{"compound": "SrAu3Sc4O12", "space_group": "Im-3", "method": "DFT (r2SCAN)", "volume [Å³/atom]": 12}
{"compound": "Cs2S2", "space_group": "P41212", "method": "r2SCAN+rVV10", "volume [Å³/atom]": 41, "experiment": "Cs2S2 (Immm): volume 43.97 Å³/atom (diffraction)"}
{"compound": "K8ThMo6O24", "space_group": "P-1", "method": "DFT (r2SCAN)", "volume [Å³/atom]": 17, "experiment": "volume 16.64 Å³/atom (293 K, diffraction)"}
{"compound": "NbMo3", "space_group": "Fm-3m", "method": "DFT (r2SCAN)", "volume [Å³/atom]": 16}
{"compound": "L12-ordered AgAu3", "method": "DFT (r2SCAN)", "volume [Å³/atom]": 17}
{"compound": "Na6CoS4", "space_group": "P63mc", "method": "DFT (r2SCAN)", "volume [Å³/atom]": 21, "experiment": "volume 21.49 Å³/atom (diffraction)"}
{"compound": "Ru3AuAl4", "space_group": "Pmmm", "method": "DFT (r2SCAN)", "volume [Å³/atom]": 14}
{"compound": "Ni6Cu5Al", "space_group": "Immm", "method": "DFT (r2SCAN)", "volume [Å³/atom]": 11}
{"compound": "K2Mg3Br8", "space_group": "C2/m", "method": "r2SCAN+rVV10", "volume [Å³/atom]": 31}
{"compound": "Y(SeO4)Cl", "space_group": "C2/m", "method": "DFT (r2SCAN)", "volume [Å³/atom]": 16}
{"compound": "Tl3CuTe2Se6", "space_group": "C2/m", "method": "r2SCAN+rVV10", "volume [Å³/atom]": 26}
{"compound": "CaRhZnSi2", "space_group": "I-4m2", "method": "DFT (r2SCAN)", "volume [Å³/atom]": 17}
{"compound": "K4PaNb3O12", "space_group": "Im-3m", "method": "DFT (r2SCAN)", "volume [Å³/atom]": 14}
{"compound": "La6ZnSe5", "space_group": "C2/m", "method": "r2SCAN+rVV10", "volume [Å³/atom]": 29}
{"compound": "rock-salt VC", "space_group": "Fm-3m", "method": "DFT (r2SCAN)", "volume [Å³/atom]": 9, "experiment": "volume 9.14 Å³/atom (diffraction)"}
{"compound": "Sc2MgH2", "space_group": "I4/mmm", "method": "DFT (r2SCAN)", "volume [Å³/atom]": 15}
{"compound": "MnFe2(PO4)2·2H2O", "space_group": "P-1", "method": "r2SCAN+U", "volume [Å³/atom]": 9}
{"compound": "Zr3Au4Ga2", "space_group": "C2/m", "method": "DFT (r2SCAN)", "volume [Å³/atom]": 18}
{"compound": "La3AgGeTe7", "space_group": "P63", "method": "r2SCAN+rVV10", "volume [Å³/atom]": 32}
{"compound": "CoPd2Pt", "space_group": "P4mm", "method": "DFT (r2SCAN)", "volume [Å³/atom]": 14}
{"compound": "ZrPd2", "space_group": "I4/mmm", "method": "DFT (r2SCAN)", "volume [Å³/atom]": 17}
{"compound": "Sr2Cu4Sn3Ge", "space_group": "P-4m2", "method": "DFT (r2SCAN)", "volume [Å³/atom]": 21}
{"compound": "La3IrIn3Sn2", "space_group": "P-62m", "method": "DFT (r2SCAN)", "volume [Å³/atom]": 27}
{"compound": "AlSeBr7", "space_group": "Pc", "method": "r2SCAN+rVV10", "volume [Å³/atom]": 33, "experiment": "volume 34.65 Å³/atom (diffraction)"}
{"compound": "Rb3Er3PaS8", "space_group": "R-3m", "method": "r2SCAN+rVV10", "volume [Å³/atom]": 28}
{"compound": "Ba3Pd2In4", "space_group": "C2/m", "method": "DFT (r2SCAN)", "volume [Å³/atom]": 31}
{"compound": "K2SrCdBiSb", "space_group": "Pmc21", "method": "r2SCAN+rVV10", "volume [Å³/atom]": 34}
{"compound": "TlAgF4", "space_group": "Cmmm", "method": "DFT (r2SCAN)", "volume [Å³/atom]": 17}
{"compound": "Ca6Al3Si8N18", "space_group": "P1", "method": "DFT (r2SCAN)", "volume [Å³/atom]": 12}
{"compound": "Na3Sr2MoO6", "space_group": "C2/m", "method": "r2SCAN+U", "volume [Å³/atom]": 14}
{"compound": "Ca2La3Sn4", "space_group": "P21/c", "method": "DFT (r2SCAN)", "volume [Å³/atom]": 33}
{"compound": "Ca2Pt4Ge3P", "space_group": "P-4m2", "method": "DFT (r2SCAN)", "volume [Å³/atom]": 19}